Simulation summary

Experimentally, SiO2 (P42/mnm) has an optical gap of 8.75 eV (single crystal, 290 K, optical absorption threshold). beta-cristobalite SiO2 (I-42d) was studied in mBJ, where its calculated smallest direct gap equals 8.839 eV.

Within PBE, rhombohedral AlInGa2S6 (R3, #146) is found to have a calculated band gap of 1.15 eV.

Within SevenNet-0+D3(BJ) (machine-learned potential), tetragonal ordered Hf0.75Zr0.25O2 (P-42m, #111) is found to have a volume of 11.1 Å³/atom.

Within MACE-MPA-0 (machine-learned potential), monoclinic ordered W0.5Mo0.5O3 (P21/m, #11) is found to have a bulk modulus of 135 GPa.

In experiments on TiSi2 (Fddd), a = 4.8, b = 8.268, c = 8.552 Å (diffraction, on the paper's own axes) and the density is 3.9 g/cm³ (orthorhombic). C54 TiSi2 (Fddd) was studied in r²SCAN, where its lattice constant a equals 4.779 Å, its lattice constant b equals 8.223 Å, its lattice constant c equals 8.535 Å, its density equals 4.121 g/cm³ and its mean distance to the nearest neighbour equals 2.530 Å.

Cu2InAlO4 (C2/m) (-0.8% uniaxial strain along [010]) was studied in LDA, where its energy relative to the unstrained cell equals 0.490 meV/atom and its uniaxial stress, positive in tension equals -1.495 GPa.

rhombohedral MoSeTe (R3m, #160) ((0001) in-plane biaxial strain of -2.4%) was studied in PET-OMat-S+D3(BJ) (machine-learned potential) (remark: without LO-TO splitting), where its top optical phonon equals 325 cm-1.

orthorhombic CdZn5O6 (Pmm2, #25) ((001) in-plane biaxial strain of +0.8%) was studied in PBE, where its longest distance from Zn to its first shell of neighbours equals 2.024 Å and its strain normal to the (001) plane equals -1.248 %.

orthorhombic WMoC (Pnc2, #30) (uniaxial strain ∥ [100]: +2%) was studied in RPBE, where its density of states within about 0.4 eV of the Fermi level equals 0.530 states/eV per atom.

SnSi3C2Ge2 (Pm) was studied in r²SCAN, where its volume equals 16.6 Å³/atom.

PdNi2 (P-3m1) (-1% uniaxial strain along [0001]) was studied in PBEsol, where its volume equals 12.0 Å³/atom.

CdP4 (P41212) was studied in r²SCAN, where its hole mass (harmonic mean over directions) equals 1.283 m_e.